Computed values

Pb1 Se1 (P2$_1$/m) (at 1.5 GPa) was studied in PET-MAD-S 1.6 (machine-learned potential), where its atomic volume equals 31.7 Å³ per atom. When Pb1 Se1 (Fm-3m) at ambient pressure is measured, the volume is 28.67 Å³/atom (298 K, diffraction).
As4 Sb1 Y5 (Immm) was studied in MS-PBEl, where its atomic volume equals 25.9 Å³ per atom.
Within r²SCAN, Au1 Ca2 Mg1 (P4/mmm) is found to have an atomic volume of 26.3 Å³ per atom.
Au1 I2 Rb3 (I4/mmm) was studied in r²SCAN, where its atomic volume equals 48.2 Å³ per atom.
V5 W2 Zr1 (I4/mmm) was studied in HISS, where its atomic volume equals 14.8 Å³ per atom.
Within LDA, Al4 As1 P2 Sb1 (Amm2) (+1.5% (001) biaxial strain) is found to have an atomic volume of 22.9 Å³ per atom.
Within PBEsol, In1 Pd6 V1 (P4/mmm) is found to have an atomic volume of 14.8 Å³ per atom.
Within PBEsol, Hg1 Rb2 Te1 (Fm$\bar{3}$m) is found to have an atomic volume of 38.1 Å³ per atom.
Within r2SCAN+rVV10, Al1 Pd1 Rh1 Zn1 (F$\bar{4}$3m) is found to have an atomic volume of 13.4 Å³ per atom.
Ga1 Sb3 Zr2 (P$\bar{4}$m2) was studied in PBEsol, where its atomic volume equals 21.9 Å³ per atom.
Within vdW-DF2, Cl6 Ga1 Mg1 Tl1 (P312) is found to have an atomic volume of 29.0 Å³ per atom.
Within r2SCAN+D3(BJ), Mo1 Re1 S6 Ti1 (Cm) (at 1.5 GPa) is found to have an atomic volume of 17.4 Å³ per atom.
Within SG4, Al3 Pt1 (P$\bar{3}$m1) is found to have an atomic volume of 15.5 Å³ per atom.
Within rVV10, N1 Se1 (C2/c) (at 2 GPa) is found to have an atomic volume of 17.0 Å³ per atom.
CrSi2-type TaGe$_2$ (at 10 GPa) was studied in r²SCAN, where its atomic volume equals 15.2 Å³ per atom. When TaGe2 (P6222) at ambient pressure is measured, the volume is 15.79 Å³/atom (diffraction).
tetragonal YNbO$_4$ (I4$_1$/a) (+0.8% (001) biaxial strain) was studied in r2SCAN-L, where its atomic volume equals 12.5 Å³ per atom. When unstrained YNbO4 (C2/c) is measured, the volume is 12.22 Å³/atom (diffraction).